Computed values

DFT (PBEsol) gives FeCo3Ni (space group Cm) (ε_biax = -2.25% in the (001) plane, all other strains zero) an average DOS within approximately ±0.2 eV of the Fermi level of 1.037 states/eV per atom, a spin polarization near the Fermi level of -53.95 %, a largest local magnetic moment (spin contribution) of 2.383 μ_B and an avg. in-plane stress (+ = tension) of -13.70 GPa.
DFT (PBEsol) predicts that Y3Ir2Ga2Sb2 (space group C2/m) ([001] axis strained uniaxially by +0.5%) has an atomic volume of 20.4 Å3/atom.
DFT (PBEsol) gives ordered Mg0.5Zn0.5O (space group Cm) (under 12 GPa) a unit-cell edge length a of 11.25 angstrom, a b lattice parameter of 3.219 angstrom, a unit-cell edge length c of 5.501 angstrom, a mass density of 4.629 g cm⁻³ and an avg. NN distance r_NN of 1.915 angstrom.
DFT (PBEsol) gives Li2IrO3 (lithium iridate) (space group C2/m) ([001] axis strained uniaxially by +1%) a maximum first-shell bond length around oxygen of 2.345 angstrom and an avg. transverse strain ε_T of -0.247 %.
PET-OMat-S (machine-learned potential) predicts that Sr2FeVO6 (space group P4/mmm) has a K_0 of 140 GPa.
DFT (PBE) gives ReAl6 (space group Cmcm) a computed VBM–CBM gap of 0.00 eV. When it is measured, the band gap is 0 eV (a metal, no gap).
DFT (r2SCAN) predicts that a sheet of V2O5 (vanadium(V) oxide) (uniaxial Δa/a_0 = +3% at fixed transverse dimensions, with a the shortest lattice vector) has a VBM depth below vacuum of 9.06 eV.
DFT (PBEsol) predicts that Sr2CuTeO6 (space group I4/m) (+2.4% biaxial strain in the (001) plane, other dimensions held) has a largest local magnetic moment (spin contribution) of 0.585 μ_B, an E_strained − E_unstrained of 12.93 meV atom⁻¹ and an avg. in-plane stress (+ = tension) of 6.843 GPa. In experiments on unstrained Sr2CuTeO6 (tetragonal double perovskite, I4/m), the ordered moment is 0.69 μB (powder, for Cu, 1.5 K, neutron diffraction).
WC predicts that a sheet of ordered Sn0.5Ge0.5S2 (uniaxially strained in-plane by +2%, normal to a shortest lattice vector) has a computed VBM–CBM gap of 0.88 eV.
DFT (PBEsol) predicts that stishovite (SiO2) (space group P42/mnm) (-3.6% uniaxial strain along [110]) has a lowest zone-center optical phonon frequency (negative if imaginary) of 208.7 cm-1 and an average ε_∞ of 3.455. In the lab, unstrained SiO2 (amorphous) shows an electronic permittivity of 2.13 (293 K, square of refractive index).
AM05 predicts that Ni2SiO4 (space group Fd-3m) (+1.2% biaxial strain in the (111) plane) has a magnetization M of 0.57 μ_B/atom.
PBE+U gives CsRb2CoF5 (space group P4/mbm) a magnetization M of 0.33 μ_B/atom.